formula; space group; system; experimental value; functional; remark; result
AgCuS₂; P2₁/c, no. 14; under biaxial strain of +1.2% in the (001) plane; -; PBE+D3; -; calculated E_gap 0.0 eV
alpha-Li₂O; -; under biaxial strain of +2.4% in the (001) plane; unstrained Li2O (antifluorite, Fm-3m): highest zone-centre phonon 520 cm⁻¹ (powder, Raman spectroscopy); r²SCAN+D3(BJ); "doubtful; without LO-TO splitting"; highest phonon wavenumber at q = 0 (without LO–TO splitting) 565 cm⁻¹
Ge2Ga2Te5; P-3m1; -; -; rev-vdW-DF2; -; formation enthalpy -0.1 eV per atom
Fe₅B₂Si; I4/mcm, no. 140; under biaxial strain of -2.4% in the (001) plane; -; PET-OMat-S (machine-learned potential); -; "strain energy Es 11.80 meV per atom; average in-plane normal stress (+ tensile, − compressive) -8.153 GPa"
LaPbAlTiO6; I-4m2; -; -; AM05; -; calculated E_gap 2.5 eV
MoS₂; -; freestanding sheet; -; GFN1-xTB (tight binding); -; ω_max(Γ) of the simulation cell 381.1 cm⁻¹
Si8C5Ge3; Pm; -; -; r²SCAN; -; "minimum distance from Si to its nearest neighbors 1.851 Å; distance from silicon to the furthest atom in its first coordination sphere 1.960 Å"
In3GaO6; R3; +1.5% biaxial strain in the (0001) plane; -; PBEsol; -; calculated lowest direct band-gap energy E_dir 1.387 eV
Zn3MoN4; Pmc21; -; -; PET-OMAD-S (machine-learned potential); -; formation enthalpy -0.2 eV per atom
zinc-blende CdTe; F-43m; -4.5% uniaxial strain along [111]; -; PBE; -; "strain energy Es 10.82 meV per atom; σ (uniaxial, tension positive) -2.061 GPa"
RuNiSi₂; P4/mmm, no. 123; -; -; r²SCAN; -; atomic volume 12 Å^3/atom
Zr₃Se₄Te₂; -; freestanding sheet, in the Pt₃Se₄Te₂ lattice; -; rev-vdW-DF2; -; calculated E_gap 0.0 eV
GaAlAsSb; P3m1, no. 156; under biaxial strain of -0.8% in the (0001) plane; -; PET-OMat-S (machine-learned potential); without LO-TO splitting; highest phonon wavenumber at q = 0 (without LO–TO splitting) 320 cm⁻¹
CuIn2O4; Fd-3m; -; -; PBEsol; -; formation enthalpy -1.2 eV per atom
Sb2WO6; Aea2; -; Sb2WO6 (P-1): band gap 2.42 eV (nanostructure, UV-vis absorption edge of a suspension); PBE0@PBE; -; calculated E_gap 2.9 eV
Sn₅Si₇; P3m1, no. 156; -; -; LDA; doubtful: the gap is so narrow that the bands may be crossed or inverted; calculated lowest direct band-gap energy E_dir 0.439 eV